Computed values

| crystal | space group | system | measured | theory | remark | mean atomic volume [A^3/atom] |
|---|---|---|---|---|---|---|
| Cr₅B₂Si | I4/mcm | - | - | PET-OMat-S (machine-learned potential) | - | 10.1 |
| PbGeO2 | P4/nmm | - | - | rVV10 | - | 17.9 |
| AgCr₂Ga₃O₈ | Pmna | - | - | PBE+U | - | 11.3 |
| AlP | P6₃/mmc | - | - | GFN1-xTB (tight binding) | doubtful: it relaxed to a cell whose proportions differ from the given one's by over 8% | 29.3 |
| PdAl₂ | Fm3̄m | - | - | PET-MAD-S 1.6 (machine-learned potential) | - | 17.3 |
| SnO2 | P3121 | - | SnO2 (P42/mnm): volume = 11.97 Å³/atom (diffraction) | r2SCAN | - | 16.6 |
| hcp Ni | P63/mmc | at 4.5 GPa | Ni (Fm-3m) at ambient pressure: volume = 10.94 Å³/atom (diffraction) | MEAM (force field) | - | 10.7 |
| Cs₂SeBr₆ | Fm3̄m | +1.2% uniaxial strain along [111] | - | PBEsol | - | 34.1 |